DFT results

When LiAu2Sb2 in #139 (pressurized to 1 GPa) is calculated with r²SCAN, the average volume per atom is 25 Å^3/atom. When CdHgTe2 in R3m is calculated with LDA, the average volume per atom is 34 Å^3/atom. When Be12Ni in I4/mmm is calculated with GGA-PBE, the average volume per atom is 8 Å^3/atom. We ran CHGNet 0.3.0 (machine-learned potential) on SiO2 in C2221 (+1% biaxial strain in the (001) plane) and found that its average volume per atom is 16 Å^3/atom. Measurements on unstrained SiO2 (C2221) find a volume of 15.08 Å³/atom (diffraction). When spinel MgSc2S4 (-1.5% (001) biaxial strain) is calculated with PET-OMat-S (machine-learned potential), the average volume per atom is 22 Å^3/atom. In the lab, unstrained MgSc2S4 (Fd-3m) shows a volume of 21.43 Å³/atom (diffraction). We ran GGA-PBEsol on HgZnSSe in #156 (-1% (11-20) biaxial strain) and found that its average volume per atom is 24 Å^3/atom. When Ni2RuCuAl2 in P-4m2 (at 5 GPa) is calculated with GGA-PBEsol, the average volume per atom is 14 Å^3/atom. We ran MACE-MPA-0 (machine-learned potential) on Ho2O2S in #164 and found that its average volume per atom is 16 Å^3/atom. When CaBe2Ge2-type LaNi2As2 is calculated with GGA-PBE, the average volume per atom is 17 Å^3/atom. When In3Ag5O4 in #12 is calculated with GGA-PBEsol, the average volume per atom is 18 Å^3/atom. When CuTe2I in #14 is calculated with PET-OMat-S+D3(BJ) (machine-learned potential) (remark: doubtful: it relaxed to a cell whose proportions differ from the given one's by over 8%), the average volume per atom is 29 Å^3/atom. Experiment gives it a volume of 30.99 Å³/atom (diffraction). We ran vdW-DF-C09 on ordered Sn1.5Ge0.5C in #44 and found that its average volume per atom is 20 Å^3/atom. When BaSrPt2O6 in #187 (pressurized to 5 GPa) is calculated with r²SCAN, the average volume per atom is 14 Å^3/atom. We ran Stillinger-Weber (force field) on CdHgSTe in #25 (+1% (001) biaxial strain) and found that its average volume per atom is 29 Å^3/atom. We ran GGA-PBE on PtNiGeSi in Pmn21 (+1% uniaxial strain along [010]) and found that its average volume per atom is 15 Å^3/atom. When ZrTa2Nb3N6 in Cm (-1.5% uniaxial strain along [001]) is calculated with GGA-PBEsol, the average volume per atom is 11 Å^3/atom.